Simulation summary

crystal	space group	system	expt.	functional	remark	result
RbCoAs₃O₉	P1	-	-	PBE+U	-	lattice constant a 7.074 Å; cell length b 7.078 Å; c-axis lattice parameter 10.37 Å
HgCd₂S₂Se	P3m1	-	-	LDA	-	elastic tensor component C44 14.08 GPa
Al₄Ga₃As₇ (aluminum gallium arsenide)	R3m	-	-	LDA	doubtful: it includes the strain energy of another functional's geometry	formation enthalpy -0.4 eV atom⁻¹
wurtzite CuI	P63mc	-0.8% uniaxial strain along [0001]	unstrained CuI (P63mc): volume = 28.51 Å³/atom (diffraction)	PBE	-	volume per atom 28 Å³ per atom
CdHgCa₂S₄ (cadmium mercury calcium sulfide)	P3m1	-	-	MACE-MPA-0 (machine-learned potential)	without LO-TO splitting	highest phonon wavenumber at q = 0 (without LO–TO splitting) 298 cm^-1
LiScF₄ (lithium scandium fluoride)	R-3m	-	-	PBE	-	calculated lowest direct bandgap 6.055 eV
MgZnSiGeO₆	R3	-	-	PET-OMat-S+D3(BJ) (machine-learned potential)	-	volume per atom 9 Å³ per atom
B₄N₃P	Pmm2	-	-	GFN1-xTB (tight binding)	doubtful	average electron effective mass 0.72 m0
Cu3Au-type PdCu₃	-	under biaxial strain of +1% in the (111) plane	unstrained PdCu3 (Pm-3m): volume = 12.56 Å³/atom (diffraction)	WC	-	volume per atom 12 Å³ per atom
Ti₂Nb₂CN₃	Pmmm	-	-	PET-OMAD-S (machine-learned potential)	-	VRH shear modulus G 149.5 GPa; modulus of elasticity (Hill average) 380.2 GPa
BaPbZr₂O₆ (barium lead zirconium oxide)	Pmm2	under biaxial strain of +2% in the (001) plane	-	LAK	-	volume per atom 16 Å³ per atom
CaRh₂O₄ (calcium rhodium oxide)	Fd-3m	under uniaxial strain of +4.5% in the [111] direction, other dimensions fixed	-	PBE	-	mean distance to the closest neighbouring atom 2.133 Å; smallest first-neighbour distance of rhodium 2.103 Å; d_max from Rh to its first coordination shell 2.125 Å
Fe-Mn-Ni compound Fe₂MnNi	P2/m	-	-	PBEsol	doubtful	density 9.010 g/cm3; mean distance to the closest neighbouring atom 2.432 Å; lattice constant a 4.261 Å; cell length b 2.432 Å; c-axis lattice parameter 4.273 Å; β angle of the conventional unit cell 110.3 degrees
W₃MoS₂Se₆	P3m1	under biaxial strain of +0.8% in the (0001) plane	-	PBE+D3(BJ)	-	hole eff. mass (directional harmonic avg.) 1.038 m0; E(ε) − E(0) 1.745 meV atom⁻¹; average in-plane stress (σ_xx + σ_yy)/2 (tensile > 0) 1.908 GPa
CdI2-type PtSe₂	-	-	-	PBE	-	DOS near E_F (about ±0.2 eV) 0.245 states/eV per atom
IrNiGe	Amm2	-	-	MACE-MPA-0 (machine-learned potential)	without LO-TO splitting	highest phonon wavenumber at q = 0 (without LO–TO splitting) 283 cm^-1
AgCu₂Al₃O₆ (silver copper aluminum oxide)	C2/m	-	-	HSEsol	-	calculated band gap 3.2 eV
AgPtCu	P3m1	-	-	PBEsol	-	formation enthalpy 0.0 eV atom⁻¹
SiGe₂N₄	I-42d	under biaxial strain of -1% in the (001) plane	-	PET-OMat-S (machine-learned potential)	-	E(ε) − E(0) 2.026 meV atom⁻¹; average in-plane stress (σ_xx + σ_yy)/2 (tensile > 0) -2.910 GPa
delafossite ScAgO₂	-	-	-	r2SCAN	-	average electron effective mass 0.59 m0
Li₂LaBiS₄ (lithium lanthanum bismuth sulfide)	C2/m	-	-	PET-MAD-S 1.6+D3(BJ) (machine-learned potential)	-	VRH shear modulus G 22.86 GPa; modulus of elasticity (Hill average) 58.91 GPa; Poisson's ratio (Voigt–Reuss–Hill average) 0.288; speed of sound (longitudinal, polycrystalline) 4.052 km/s; polycrystalline shear wave velocity 2.210 km/s; Debye temperature from elastic constants 263.0 K
ordered W₀.₅Mo₀.₅N	Pnnm	-	-	r2SCAN	doubtful: the cells may differ in a second way, such as a distortion that only some of them made, so their differences needn't come from the stated change	volume per atom 10 Å³ per atom
Si2GeSn	Pmm2	-2.4% biaxial strain in the (001) plane, other dimensions held	-	PBE	-	E(ε) − E(0) 14.31 meV atom⁻¹; average in-plane stress (σ_xx + σ_yy)/2 (tensile > 0) -4.023 GPa
ordered ReS₁.₅Se₀.₅	-	sheet	-	WC	-	DOS near E_F (about ±0.2 eV) 0.251 states/eV per atom